| formula | symmetry | case | functional | remark | result | observed |
|---|---|---|---|---|---|---|
| wurtzite GaP | P63mc | +1.5% biaxial strain in the (10-10) plane, other dimensions held | optB88-vdW | - | calculated Eg (direct) 1.178 eV | GaP (P63mc): band gap 2.19 eV (nanostructure, film, 10 K, photoluminescence excitation) |
| Be4CsP3 | P4/mmm, tetragonal | - | HISS | - | calculated Eg (direct) 1.810 eV | - |
| AlGaSc3N5 | R3m, rhombohedral | -3% [0001] uniaxial strain | HSE06 hybrid DFT | - | calculated Eg (direct) 3.755 eV | - |
| Ga2Al3Sb2As3 | Cm, monoclinic | +1% biaxial strain parallel to (001), zero out-of-plane strain | HISS | - | calculated Eg (direct) 1.940 eV; energy relative to the unstrained structure 2.614 meV atom⁻¹; average in-plane stress (σxx + σyy)/2 (tensile > 0) 1.646 GPa | - |
| KNa2BiBr6 | R3 | +0.8% biaxial strain in the (0001) plane | HSE06 hybrid DFT | - | calculated Eg (direct) 4.552 eV; energy relative to the unstrained structure 0.327 meV atom⁻¹; average in-plane stress (σxx + σyy)/2 (tensile > 0) 0.184 GPa | - |
| palladium diphosphide (PdP2) | C2/c, monoclinic | -1.6% [001] uniaxial strain | B3PW91 | - | calculated Eg (direct) 1.854 eV | - |
| Ga3B2NP4 | R3m, rhombohedral | - | HSE06 hybrid DFT | - | calculated Eg (direct) 0.385 eV; hole conductivity effective mass (directional harmonic mean) 0.302 m_e | - |
| Ti2CN4 | P-3m1, trigonal | - | PBE0 | - | calculated Eg (direct) 3.333 eV | - |
| GaZn2AgSe4 | I-42m, tetragonal | - | ωB97X | - | calculated Eg (direct) 5.981 eV | - |
| InSCl | P3m1, trigonal | - | rev-vdW-DF2 | - | calculated Eg (direct) 1.738 eV | - |
| 1T-titanium disulfide | P-3m1, trigonal | - | HSE06+D3(BJ) | - | calculated Eg (direct) 1.075 eV | - |
| In3NaP2Te2 | P-4m2, tetragonal | - | HSE06 hybrid DFT | - | calculated Eg (direct) 1.235 eV | - |
| CsH2I | Pmmn | +2.4% biaxial strain in the (001) plane, other dimensions held | evGW@r2SCAN | - | calculated Eg (direct) 7.937 eV | - |
| PbBaS2 | Pm, monoclinic | - | DD-PBE0+SOC | - | calculated Eg (direct) 1.504 eV | - |
| Sr2Cu2PAs | P-6m2 | - | HSE12+SOC | doubtful | calculated Eg (direct) 1.303 eV | - |
| Mg2Hg2SSe3 | P3m1 | -3% biaxial strain in the (10-10) plane | r2SCAN meta-GGA | - | calculated Eg (direct) 0.411 eV | - |
| ordered Mg0.5Zn0.5S | Pna2_1, orthorhombic | +1% biaxial strain parallel to (001), zero out-of-plane strain | r2SCAN meta-GGA | - | calculated Eg (direct) 3.361 eV | - |
| HfSn3S6Se2 | C2/m | - | B3PW91 | - | calculated Eg (direct) 1.629 eV | - |
| HfCdAg2S2Te2 | Fmm2, orthorhombic | - | HISS | - | calculated Eg (direct) 1.981 eV; hole conductivity effective mass (directional harmonic mean) 0.563 m_e | - |
| IGZO (InGaZnO4) | R3m, rhombohedral | -2% biaxial strain parallel to (0001) | r2SCAN0 | - | calculated Eg (direct) 4.042 eV | unstrained InGaZnO4 (R-3m): band gap 3.5 eV (single crystal) |
| bismuth selenobromide (BiSeBr) | P2_1/m, monoclinic | applied [010]–[100] shear of +2.25% | rVV10 | - | calculated Eg (direct) 1.211 eV | BiSeBr (Pnma): smallest direct gap 1.54 eV (film, room-temperature photoluminescence peak) |
| Tl2MgCaBrCl5 | P1, triclinic | at a pressure of 2 GPa | r2SCAN meta-GGA | - | calculated Eg (direct) 4.146 eV | - |
| ScCsTe2 | R-3m, rhombohedral | - | GW (G₀W₀@r2SCAN) | - | calculated Eg (direct) 2.676 eV | - |
| CsGaCdBr6 | P312 | - | HSE06 hybrid DFT | - | calculated Eg (direct) 3.728 eV | - |